First-principles data

[DFT (PBE)] RhCuAl (Fmmm): theoretical electronic band gap = 0.00 eV
[DFT (r2SCAN)] wurtzite ZnS (P63mc), +2.4% uniaxial strain along [11-20]: E(ε) − E(0) = 3.078 meV/atom, uniaxial stress σ (positive in tension) = 2.256 GPa
[DFT (PBE)] GaAlP2 (Pmn21), with the lattice vectors of GaAlAs2: effective mass of electrons = 0.10 m0
[PET-OMat-S (machine-learned potential)] bismuth antimonide (Fm-3m): E − E(P2/m) = 61.40 meV/atom
[PBE+D3(BJ)] WMoS3Te (P3m1), +1.5% biaxial strain in the (0001) plane (remark: doubtful: the gap is so narrow that the bands may be inverted): effective mass of electrons = 0.41 m0
[DFT (PBE)] NaYBi6 (P4/mmm), +2.25% uniaxial strain along [001]: density of states N(E) averaged over approximately EF ± 0.2 eV = 0.485 states/eV per atom
[PET-OMat-S (machine-learned potential)] NbBSn2 (R3m): lowest zone-center optical phonon frequency (negative if imaginary) = 52.48 1/cm
[DFT (r2SCAN)] wurtzite indium antimonide: G_VRH = 21.83 GPa, VRH-averaged elastic modulus E = 56.03 GPa, second-order elastic constant C11 = 75.43 GPa, second-order elastic constant C12 = 31.29 GPa, second-order elastic constant C13 = 21.78 GPa, second-order elastic constant C33 = 87.03 GPa; vs measured: InSb (F-43m): shear modulus = 22.1 GPa (isotropic average of measured elastic constants); InSb (zincblende, F-43m): Young's modulus = 61.9 GPa (isotropic polycrystal average)
[DFT (PBEsol)] Y3ScSi6N8O6 (Cm): enthalpy of formation = -2.19 eV/atom
[hybrid DFT (HSE06)] Mo2Se3Te (P3m1), uniaxial strain ε = -1.2% along [11-20]: theoretical electronic band gap = 1.01 eV; vs measured: Mo2Se3Te (alloy, P63/mmc): optical gap = 1.42 eV (1 layer, photoluminescence peak)
[PET-OMAD-S (machine-learned potential)] In3Ga3NSb5 (Cm): enthalpy of formation = -0.01 eV/atom
[DFT (r2SCAN)] ScAgOS (I-4m2): hole effective mass (harmonic mean over directions) = 0.608 m0
[CHGNet 0.3.0 (machine-learned potential)] L10 AuCu (P4/mmm): lowest zone-center optical phonon frequency (negative if imaginary) = 96.44 1/cm
[revPBE] VNbN2 (P3m1): density of states N(E) averaged over approximately EF ± 0.2 eV = 0.550 states/eV per atom, mean Fermi speed = 2.642 10⁵ m/s
[rev-vdW-DF2] ZnPbSSe (P3m1): theoretical minimum direct band gap = 1.478 eV
[PET-OMat-S (machine-learned potential)] InBPAs (Pmm2): mean atomic volume = 19.3 A^3/atom